Cs2AgBiCl6 double perovskite [Fm-3m] | r²SCAN+D4 | volume 31.2 Å3/atom [lab value: volume 31.43 Å³/atom (293 K, diffraction)]
B2 RhGa | MACE-MPA-0 (a learned potential that was trained on PBE), at its own relaxed structure and not DFT's | volume 14.0 Å3/atom [lab value: volume 13.55 Å³/atom (diffraction)]